Calculated properties

Calculations on Sr2LaRuO6 (space group P21/c) (calculated at 300 K) with DFT-r2SCAN yield a lattice thermal conductivity (a) of 2.1 W/(m K), a lattice thermal conductivity (b) of 2.0 W/(m K) and a lattice thermal conductivity (c) of 2.0 W/(m K).
With r2SCAN+U, we obtain for Ca2Cr3O8 (space group P-1) (calculated at 600 K) a lattice thermal conductivity of 4.9 W/(m K), an isotopically pure lattice thermal conductivity of 4.9 W/(m K), a lattice thermal conductivity in 100 nm grains of 3.8 W/(m K), a lattice thermal diffusivity of 1.5 mm²/s, an isochoric heat capacity of 3.26 MJ/(m³ K) and a heat capacity weighted anharmonic linewidth percent of frequency of 3.6.
Calculations on Ca4BiPO (space group I4mm) (at 300 K) with DFT-r2SCAN yield a lattice thermal conductivity (a) of 2.7 W/(m K), a lattice thermal conductivity (b) of 2.7 W/(m K) and a lattice thermal conductivity (c) of 2.2 W/(m K).
Calculations on PbFCl-type NdSF (calculated at 600 K) with DFT-r2SCAN yield a lattice thermal conductivity (a) of 2.9 W/(m K), a lattice thermal conductivity (b) of 2.9 W/(m K) and a lattice thermal conductivity (c) of 2.5 W/(m K).
Calculations on barium ferroniobate (space group P63/mmc) (calculated at 300 K) with r2SCAN+U yield a lattice thermal conductivity of 3.0 W/(m K), an isotopically pure lattice thermal conductivity of 3.0 W/(m K), a lattice thermal conductivity in 100 nm grains of 2.4 W/(m K), a lattice thermal diffusivity of 1.2 mm²/s, an isochoric heat capacity of 2.48 MJ/(m³ K) and a heat capacity weighted anharmonic linewidth percent of frequency of 2.9.
With DFT-r2SCAN, we obtain for 6H-barium ruthenium trioxide (space group P63/mmc) (calculated at 600 K) (remark: metallic, and in good metals electrons carry most of the heat; the lattice part leaves out scattering by electrons, so may be too high) a lattice thermal conductivity of 1.6 W/(m K), an isotopically pure lattice thermal conductivity of 1.6 W/(m K), a lattice thermal conductivity in 100 nm grains of 1.5 W/(m K), a lattice thermal diffusivity of 0.54 mm²/s, an isochoric heat capacity of 2.92 MJ/(m³ K) and a heat capacity weighted anharmonic linewidth percent of frequency of 7.4.
With r2SCAN+rVV10, we obtain for Ba5Sb4 (space group Cmce) (at 300 K) a lattice thermal conductivity (a) of 0.93 W/(m K), a lattice thermal conductivity (b) of 0.90 W/(m K) and a lattice thermal conductivity (c) of 1.0 W/(m K).
Calculations on Tm2ZnS4 (space group Pnma) (at 300 K) with DFT-r2SCAN yield a lattice thermal conductivity of 4.5 W/(m K), an isotopically pure lattice thermal conductivity of 4.6 W/(m K), a lattice thermal conductivity in 100 nm grains of 2.1 W/(m K), a lattice thermal diffusivity of 2.7 mm²/s, an isochoric heat capacity of 1.66 MJ/(m³ K) and a heat capacity weighted anharmonic linewidth percent of frequency of 2.0.
Calculations on LiLa2VO6 (space group P-1) (calculated at 300 K) with DFT-r2SCAN yield a lattice thermal conductivity (a) of 4.8 W/(m K), a lattice thermal conductivity (b) of 4.6 W/(m K) and a lattice thermal conductivity (c) of 2.5 W/(m K).
With DFT-r2SCAN, we obtain for SrBiO2I (space group Cmcm) (at 300 K) a lattice thermal conductivity of 3.2 W/(m K), an isotopically pure lattice thermal conductivity of 3.2 W/(m K), a lattice thermal conductivity in 100 nm grains of 2.5 W/(m K), a lattice thermal diffusivity of 2.0 mm²/s, an isochoric heat capacity of 1.58 MJ/(m³ K) and a heat capacity weighted anharmonic linewidth percent of frequency of 2.2.
Calculations on Sr4N2S (space group Cmcm) (calculated at 300 K) with DFT-r2SCAN yield a lattice thermal conductivity (a) of 2.7 W/(m K), a lattice thermal conductivity (b) of 1.7 W/(m K) and a lattice thermal conductivity (c) of 2.0 W/(m K).
Calculations on CaPdP2O7 (space group Imma) (calculated at 600 K) with DFT-r2SCAN yield a lattice thermal conductivity (a) of 2.1 W/(m K), a lattice thermal conductivity (b) of 1.8 W/(m K) and a lattice thermal conductivity (c) of 2.2 W/(m K).
Calculations on AgAsO4 (space group C2/c) (at 300 K) with DFT-r2SCAN yield a lattice thermal conductivity (a) of 13 W/(m K), a lattice thermal conductivity (b) of 4.4 W/(m K) and a lattice thermal conductivity (c) of 10 W/(m K).
With DFT-r2SCAN, we obtain for magnesium metasilicate post-perovskite (space group Cmcm) (calculated at 600 K) a lattice thermal conductivity of 8.7 W/(m K), an isotopically pure lattice thermal conductivity of 8.8 W/(m K), a lattice thermal conductivity in 100 nm grains of 7.8 W/(m K), a lattice thermal diffusivity of 1.9 mm²/s, an isochoric heat capacity of 4.50 MJ/(m³ K) and a heat capacity weighted anharmonic linewidth percent of frequency of 3.5.
Calculations on Sr2GaSbSe5 (space group Cmc21) (calculated at 600 K) with r2SCAN+rVV10 yield a lattice thermal conductivity of 0.68 W/(m K), an isotopically pure lattice thermal conductivity of 0.68 W/(m K), a lattice thermal conductivity in 100 nm grains of 0.63 W/(m K), a lattice thermal diffusivity of 0.44 mm²/s, an isochoric heat capacity of 1.53 MJ/(m³ K) and a heat capacity weighted anharmonic linewidth percent of frequency of 7.5.
With r2SCAN+rVV10, we obtain for In2GaAs3 (space group I-4m2) (calculated at 600 K) a lattice thermal conductivity (a) of 7.8 W/(m K), a lattice thermal conductivity (b) of 7.8 W/(m K) and a lattice thermal conductivity (c) of 5.9 W/(m K).
Calculations on PbSnTe2 (space group R3m) (calculated at 300 K) with r2SCAN+rVV10 yield a lattice thermal conductivity (a) of 1.1 W/(m K), a lattice thermal conductivity (b) of 1.1 W/(m K) and a lattice thermal conductivity (c) of 0.67 W/(m K). Experiment gives Pb0.5Sn0.5Te (alloy, Fm-3m) a thermal conductivity of 0.77 W/(m K) (295 K, less the electrons' part).
With DFT-r2SCAN, we obtain for scheelite-type praseodymium orthoarsenate (calculated at 300 K) a lattice thermal conductivity (a) of 9.1 W/(m K), a lattice thermal conductivity (b) of 9.1 W/(m K) and a lattice thermal conductivity (c) of 6.6 W/(m K).
With r2SCAN+rVV10, we obtain for chalcopyrite copper gallium ditelluride (calculated at 300 K) a lattice thermal conductivity (a) of 13 W/(m K), a lattice thermal conductivity (b) of 13 W/(m K) and a lattice thermal conductivity (c) of 13 W/(m K). In the lab, CuGaTe2 (I-42d) shows a thermal conductivity of 5.5 W/(m K) (polycrystal, 97% dense, 300 K, absolute steady-state method) and a thermal conductivity of 0.064 W/(cm K) (chalcopyrite).
Calculations on BiScO3 (space group C2/c) (at 300 K) with DFT-r2SCAN yield a lattice thermal conductivity of 2.5 W/(m K), an isotopically pure lattice thermal conductivity of 2.5 W/(m K), a lattice thermal conductivity in 100 nm grains of 2.0 W/(m K), a lattice thermal diffusivity of 1.0 mm²/s, an isochoric heat capacity of 2.45 MJ/(m³ K) and a heat capacity weighted anharmonic linewidth percent of frequency of 3.0.
With DFT-r2SCAN, we obtain for V3Sn (space group Pm-3n) (calculated at 600 K) a lattice thermal conductivity of 12 W/(m K), an isotopically pure lattice thermal conductivity of 12 W/(m K), a lattice thermal conductivity in 100 nm grains of 8.1 W/(m K), a lattice thermal diffusivity of 4.6 mm²/s, an isochoric heat capacity of 2.56 MJ/(m³ K) and a heat capacity weighted anharmonic linewidth percent of frequency of 0.64.
With r2SCAN+rVV10, we obtain for Ba2Hf3S8 (space group C2/m) (calculated at 300 K) a lattice thermal conductivity (a) of 2.5 W/(m K), a lattice thermal conductivity (b) of 2.5 W/(m K) and a lattice thermal conductivity (c) of 3.7 W/(m K).
Calculations on ilmenite-type MnGeO3 (space group R-3) (at 300 K) with r2SCAN+U yield a lattice thermal conductivity of 11 W/(m K), an isotopically pure lattice thermal conductivity of 11 W/(m K), a lattice thermal conductivity in 100 nm grains of 6.5 W/(m K), a lattice thermal diffusivity of 3.6 mm²/s, an isochoric heat capacity of 2.95 MJ/(m³ K) and a heat capacity weighted anharmonic linewidth percent of frequency of 1.8.
With DFT-r2SCAN, we obtain for Ba2CuWO6 (space group I4/mmm) (at 600 K) a lattice thermal conductivity of 2.6 W/(m K), an isotopically pure lattice thermal conductivity of 2.6 W/(m K), a lattice thermal conductivity in 100 nm grains of 2.3 W/(m K), a lattice thermal diffusivity of 0.90 mm²/s, an isochoric heat capacity of 2.90 MJ/(m³ K) and a heat capacity weighted anharmonic linewidth percent of frequency of 4.9.
Calculations on NaLiNb2O4 (space group P-3m1) (calculated at 600 K) with DFT-r2SCAN yield a lattice thermal conductivity of 8.6 W/(m K), an isotopically pure lattice thermal conductivity of 8.6 W/(m K), a lattice thermal conductivity in 100 nm grains of 7.3 W/(m K), a lattice thermal diffusivity of 2.3 mm²/s, an isochoric heat capacity of 3.77 MJ/(m³ K) and a heat capacity weighted anharmonic linewidth percent of frequency of 3.9.
With DFT-r2SCAN, we obtain for Gd2CF2 (space group P-3m1) (calculated at 600 K) a lattice thermal conductivity of 2.9 W/(m K), an isotopically pure lattice thermal conductivity of 2.9 W/(m K), a lattice thermal conductivity in 100 nm grains of 2.4 W/(m K), a lattice thermal diffusivity of 1.1 mm²/s, an isochoric heat capacity of 2.59 MJ/(m³ K) and a heat capacity weighted anharmonic linewidth percent of frequency of 6.3.
Calculations on Ba2MnHfO6 (space group Fm-3m) (at 600 K) with r2SCAN+U yield a lattice thermal conductivity of 5.1 W/(m K), an isotopically pure lattice thermal conductivity of 5.1 W/(m K), a lattice thermal conductivity in 100 nm grains of 3.6 W/(m K), a lattice thermal diffusivity of 1.7 mm²/s, an isochoric heat capacity of 2.99 MJ/(m³ K) and a heat capacity weighted anharmonic linewidth percent of frequency of 3.1.
Calculations on Ga4GeSb2Te (space group I-42m) (calculated at 300 K) with r2SCAN+rVV10 yield a lattice thermal conductivity (a) of 14 W/(m K), a lattice thermal conductivity (b) of 14 W/(m K) and a lattice thermal conductivity (c) of 12 W/(m K).
With r2SCAN+rVV10, we obtain for ZrRuI6 (space group P31m) (calculated at 300 K) a lattice thermal conductivity (a) of 0.51 W/(m K), a lattice thermal conductivity (b) of 0.51 W/(m K) and a lattice thermal conductivity (c) of 3.3 W/(m K).
With r2SCAN+rVV10, we obtain for Hg2Ge2As3P (space group C2) (at 300 K) (remark: metallic, and in good metals electrons carry most of the heat; the lattice part leaves out scattering by electrons, so may be too high) a lattice thermal conductivity of 1.3 W/(m K), an isotopically pure lattice thermal conductivity of 1.3 W/(m K), a lattice thermal conductivity in 100 nm grains of 0.87 W/(m K), a lattice thermal diffusivity of 0.80 mm²/s, an isochoric heat capacity of 1.60 MJ/(m³ K) and a heat capacity weighted anharmonic linewidth percent of frequency of 2.3.
With r2SCAN+rVV10, we obtain for MnZrSe4 (space group C2/m) (calculated at 300 K) (remark: metallic, and in good metals electrons carry most of the heat; the lattice part leaves out scattering by electrons, so may be too high) a lattice thermal conductivity (a) of 1.9 W/(m K), a lattice thermal conductivity (b) of 7.1 W/(m K) and a lattice thermal conductivity (c) of 4.4 W/(m K).
Calculations on CuTi2O5 (space group C2/c) (calculated at 600 K) with DFT-r2SCAN yield a lattice thermal conductivity of 3.2 W/(m K), an isotopically pure lattice thermal conductivity of 3.2 W/(m K), a lattice thermal conductivity in 100 nm grains of 2.9 W/(m K), a lattice thermal diffusivity of 0.88 mm²/s, an isochoric heat capacity of 3.63 MJ/(m³ K) and a heat capacity weighted anharmonic linewidth percent of frequency of 6.8.